- B1-MoN in Fm-3m, No. 225: PBEsol volume 9.9 Å^3/atom; vs measured: MoN (P63mc): volume = 10.01 Å³/atom (diffraction)
- Ge4S7Se in P3m1, No. 156: PBE+D3(BJ) volume 19.7 Å^3/atom
- NiRu2 in P-3m1, No. 164: SevenNet-0 (machine-learned potential) volume 13.0 Å^3/atom
- Ge2SbBiTe5 in P3m1, No. 156: LDA volume 28.6 Å^3/atom
- W3CoSi8 in Immm, No. 71: PET-OMat-S (machine-learned potential) volume 13.4 Å^3/atom
- Pb2ZrSnO6 in Amm2, at 6 GPa: PBEsol volume 13.5 Å^3/atom
- MnCoNiGe in F-43m: PBEsol volume 11.5 Å^3/atom
- KAlSnO4 in P31c, No. 159: PBEsol volume 17.4 Å^3/atom
- Mo3WS8 in Imm2, No. 44, uniaxial strain ε = +0.75% along [001]: PBE+D3(BJ) volume 17.4 Å^3/atom
- Ga4Se3S in P3m1, No. 156: r²SCAN+D3(BJ) volume 23.8 Å^3/atom
- PbTiO2Te in P4/mmm, No. 123: MACE-MPA-0+D3(BJ) (machine-learned potential) volume 18.0 Å^3/atom
- β-SnTe, -1% (001) biaxial strain: PBEsol volume 30.4 Å^3/atom; vs measured: unstrained SnTe (Fm-3m): volume = 31.11 Å³/atom (diffraction)
- SnSiO4 in Cc, No. 9, uniaxial strain ε = -1.2% along [010]: r2SCAN volume 16.1 Å^3/atom
- BaAg2ZrTe4 in Cmm2, No. 35, at 4 GPa: PBE volume 30.8 Å^3/atom
- ScInN2 in R-3m, -4.5% uniaxial strain along [0001]: r2SCAN volume 11.7 Å^3/atom
- Ga3SbAs2 in P3m1, No. 156: PET-OMat-S (machine-learned potential) volume 25.9 Å^3/atom